Q: What does PBE0@PBE give for a two-dimensional crystal of SeTeW?
A: The computed minimum direct band gap is 2.757 eV.

Task: estimate the GW (G0W0@PBE) result for AlAs$_2$Ga$_3$P$_2$ (No. 25) (+2% axial strain in the [001] direction).
Answer: computed minimum direct band gap 1.746 eV

Q: What does HSE06@PBE give for GeRu$_2$Si (No. 4) (ε = +1.6% along [010], all other strain components zero) (remark: doubtful: the step to a band edge, which was taken from another method's bands, may not hold here)?
A: The computed minimum direct band gap is 0.327 eV.
As measured, unstrained RuSi0.5Ge0.5 (alloy, P213) has a band gap of 0.2 eV (electrical transport).

Q: What does MS2 give for boron nitride (No. 216)?
A: The computed minimum direct band gap is 9.751 eV.
Experimentally, BN (hexagonal (h-BN), P63/mmc) has a smallest direct gap of 6.4 eV (film, 300 K, photocurrent spectroscopy).

Q: What does HSE06@PBE give for mercuric sulfate (No. 216)?
A: The computed minimum direct band gap is 3.735 eV.

Task: estimate the GFN1-xTB (tight binding) result for SSeW (No. 156) (+2.4% biaxial strain parallel to (0001), zero out-of-plane strain).
Answer: computed minimum direct band gap 1.181 eV
When SSeW (alloy, P63/mmc) is measured, the optical gap is 1.77 eV (1 layer, micro-photoluminescence peak).

Q: What does GW (G0W0@LDA) give for cubic calcium hafnate (at 6 GPa)?
A: The computed minimum direct band gap is 5.873 eV.

Q: What does PBEsol0 give for α-GeTe (R3m) (at 6 GPa)?
A: The computed minimum direct band gap is 0.979 eV.

Task: estimate the HSE06@PBE result for SSe$_3$W$_2$ (No. 156).
Answer: computed minimum direct band gap 1.848 eV

Q: What does HSE06@PBE give for GaIn$_3$Se$_2$Te$_2$ (No. 156) ((0001) in-plane biaxial strain of -1.6%) (remark: doubtful: the step to a band edge, which was taken from another method's bands, may not hold here)?
A: The computed minimum direct band gap is 0.298 eV.

Task: estimate the LDA (VWN) result for BiLi$_6$P (No. 187) (+1.5% biaxial strain parallel to (0001), zero out-of-plane strain).
Answer: computed minimum direct band gap 1.032 eV

Task: estimate the HSE06@PBE result for SnGeO2 (P4/nmm) (+3% biaxial strain in the (001) plane, other dimensions held).
Answer: computed minimum direct band gap 2.551 eV